Computed values

GaTe, two-dimensional (2D) nanosheet, double layer, interlayer rotation 180°, Te at the Ga top site
functional: r²SCAN
computed bandgap: 1.10 eV

monoclinic GeO$_{8}$SiSn$_{2}$ (space group Pm)
functional: GGA-PBEsol
a-axis length: 4.506 Å
length of lattice vector b: 3.012 Å
unit-cell parameter c: 9.164 Å
theoretical density: 6.224 g/cm³
mean nearest-neighbour distance: 1.904 Å
β angle of the conventional unit cell: 90.45 deg

B2 LiMg (space group Pm-3m)
functional: SevenNet-0 (machine-learned potential)
atomic volume: 20.2 Å³ per atom

monoclinic Al$_{4}$CuNiRhRu (space group Pm), 2/2 superlattice
functional: GGA-PBEsol
atomic volume: 12.8 Å³ per atom

MgSiS3, sheet, two layers, parallel, S over Si
functional: LDA
remark: doubtful
workfunction: 5.19 eV

hexagonal C$_{2}$NbSi (space group P6$_{3}$mc)
functional: PET-OMAD-S (machine-learned potential)
atomic volume: 12.2 Å³ per atom

cubic Pt (space group Fm$\bar{3}$m)
functional: WC
atomic volume: 15.2 Å³ per atom
measured: volume = 15.09 Å³/atom (diffraction)

rhombohedral GeSn (space group R$\bar{3}$m)
functional: GGA-PBE
DOS within ~0.4 eV of E$_{F}$: 0.207 states/eV per atom

TaNbSe2Te2 (space group P3m1)
functional: rSCAN
remark: doubtful: the average over energy may be far from the value at the Fermi level itself, and can even change the other way
DOS within ~0.4 eV of E$_{F}$: 0.690 states/eV per atom

HfZrCN (space group P3m1)
functional: GGA-PBEsol
remark: doubtful: it includes the strain energy of another functional's geometry
formation energy per atom: -1.33 eV per atom

tetragonal In$_{2}$PSb (space group P$\bar{4}$m2)
functional: PET-MAD-S 1.6+D3(BJ) (machine-learned potential)
formation energy per atom: -0.23 eV per atom

Bi$_{2}$Se$_{2}$Te, two-dimensional (2D) nanosheet, double layer, interlayer rotation 180°, Se at the Bi top site
functional: LDA
EA: 5.05 eV

orthorhombic Bi$_{2}$LiNaTe$_{4}$ (space group Pmma), 2/2 superlattice
functional: GGA-PBEsol
remark: doubtful: differences from other cells or methods may come from unequal k-meshes, smearings or other settings
atomic volume: 30.4 Å³ per atom

GaSe, sheet, two layers, turned 180°, Se over Se
functional: LDA
interlayer binding energy E$_{b}$ of the two sheets: 0.066 J m-2

Cs2TlInCl6 (space group R3m), 2 + 2 superlattice
functional: GGA-PBE
electron effective mass: 0.20 m_0

tetragonal AsGeMgP (space group P$\bar{4}$), 2/2 superlattice
functional: GGA-PBEsol
computed bandgap: 1.16 eV